Simulation summary

crystal & space group & case & measured & theory & remark & result \\
\hline
chromium thiophosphate (CrPS$_{4}$) & C2/m, monoclinic & germanium substitutional on phosphorus, substitution level 1/6 & undoped CrPS4 (C2/m): optical gap = 1.4 eV (optical absorption edge) & DD-RSH-CAM & - & calculated largest energy gap near the Fermi level 1.592 eV; total magnetic moment per cell 17 μ_B; maximum local spin moment 3.014 μ_B \\
monoclinic InVO4 & C2/m & Ir substituting for V (site 1 of 2), 1 in 4 & - & r²SCAN & doubtful: the result may have an error that comes from the set-up or the analysis & maximum local spin moment 0.803 μ_B \\
LaAuS$_{2}$ & Pmma, orthorhombic & neutral sulfur interstitial, pure-element reservoirs, 32-atom supercell & - & GGA-PBEsol & - & defect formation energy 0.37 eV \\
TmBi$_{2}$O$_{4}$Cl & P4/mmm, tetragonal & neutral vacancy on the bismuth sublattice, pure-element reservoirs, 32-atom supercell & - & GGA-PBEsol & - & defect formation energy 5.64 eV \\
Pd$_{2}$SbTe$_{3}$ & P$\bar{3}$, trigonal & tin substitutional on antimony, substitution level 1/6 & - & HSE & - & electronic density of states near the Fermi level (within about 0.4 eV) 0.371 states/eV per atom \\
V$_{5}$RhPt$_{4}$ & P4/mmm, tetragonal & - & - & r²SCAN & - & a-axis lattice constant 2.689 Å; lattice constant c 19.20 Å; theoretical density 13.61 g/cm^3; mean distance to the closest neighbouring atom 2.674 Å; closest atom–atom distance 2.639 Å \\
CaGaI3 & C2/m & - & - & LDA & - & hole effective mass (harmonic mean over directions) 1.026 m0 \\
PtPd$_{2}$Cu$_{9}$ & P4/mmm, tetragonal & neutral vacancy on the platinum sublattice, 48-atom supercell & - & HSE & - & electronic density of states near the Fermi level (within about 0.4 eV) 0.243 states/eV per atom \\
BeCuAgCl$_{4}$ & I$\bar{4}$, tetragonal & - & - & GGA-PBEsol & - & hole effective mass (harmonic mean over directions) 2.261 m0; polycrystalline shear modulus in the Voigt-Reuss-Hill approximation 7.05 GPa; E$_{Hill}$ 19.38 GPa; frequency of the highest optical mode at Γ in the computed cell 545.2 1/cm; BeCu$_{2}$Cl$_{4}$–BeAg$_{2}$Cl$_{4}$ mixing energy (I$\bar{4}$2m endmembers as reference) 1.061 meV per atom; VRH Poisson's ratio 0.375 \\
Cu3Au-type Ni$_{3}$Sn & - & iridium substitutional on nickel, substitution level 1/24 & - & PET-OMat-S (machine-learned potential) & - & energy of substitution 0.33 eV \\
GaSF & R3m, rhombohedral & freestanding sheet, number of layers: 2 & - & r2SCAN+D3(BJ) & - & mean distance to the closest neighbouring atom 1.916 Å; height difference Δz between the highest and lowest atoms 8.059 Å; average interlayer spacing 5.358 Å \\
NaIrS2 & P-3m1 & (11-20) surface, 9.1 Å film & - & LDA & doubtful: the gap is so narrow that the bands may be crossed or inverted & calculated lowest direct band-gap energy E$_{dir}$ 0.187 eV \\
Pt3Al & P4/mbm & Ru substituting for Pt (site 1 of 3), 1 in 24 & - & r2SCAN+rVV10 & - & electronic density of states near the Fermi level (within about 0.4 eV) 0.576 states/eV per atom \\
ZrSnSe$_{4}$ & P2/m, monoclinic & freestanding sheet, 1L nanosheet & - & r2SCAN+rVV10 & doubtful & WF 6.17 eV \\
Mg$_{2}$IrZn$_{2}$ (100) & C2/c, monoclinic & film thickness 9.1 Å & - & r2SCAN-L & doubtful: it includes the strain energy of another functional's geometry & surface energy σ 0.96 J/m2 \\
TiMo$_{5}$Al$_{2}$ & P$\bar{4}$m2, tetragonal & cadmium substitutional on aluminum, substitution level 1/8 & - & r²SCAN & - & electronic density of states near the Fermi level (within about 0.4 eV) 0.651 states/eV per atom \\
CoNi$_{2}$ & Immm, orthorhombic & - & - & MEAM (force field) & - & lowest Γ-point phonon frequency excluding acoustic modes (imaginary reported as negative) 197.1 1/cm \\
IrNiO4 & - & (010) film, about 12 Å thick ({110} on the underlying tetragonal axes), with N for the outermost O & - & GGA-PBEsol & doubtful & magnetization M 0.20 μ_B/atom \\
Pd$_{3}$CuIn$_{2}$ & P4/mmm, tetragonal & - & - & PET-OMat-S (machine-learned potential) & without LO-TO splitting & highest phonon wavenumber at q = 0 (without LO–TO splitting) 181 1/cm \\
EuI2 & Pbca & (010) surface, 14.8 Å film & - & r²SCAN & - & E$_{vac}$ − E$_{CBM}$ 3.07 eV \\
HfCl$_{2}$Br$_{2}$ & P2/c, monoclinic & bismuth substitutional on hafnium, substitution level 1/6 & - & r2SCAN+rVV10 & doubtful: it includes the strain energy of another functional's geometry & energy of substitution 5.88 eV \\
HfNb$_{2}$V$_{3}$N$_{6}$ & P3m1, trigonal & neutral vacancy on the hafnium sublattice, pure-element reservoirs, 48-atom supercell & - & GGA-PBEsol & - & defect formation energy 1.69 eV \\
MnHfAs$_{2}$ & P$\bar{3}$m1, trigonal & neutral vacancy on the hafnium sublattice, pure-element reservoirs, 32-atom supercell & - & GGA-PBEsol & - & defect formation energy 2.50 eV \\
Li2EuGeS4 & I-42m & (100) surface, 9.7 Å film & - & GGA-PBEsol & - & surface energy σ 0.48 J/m2 \\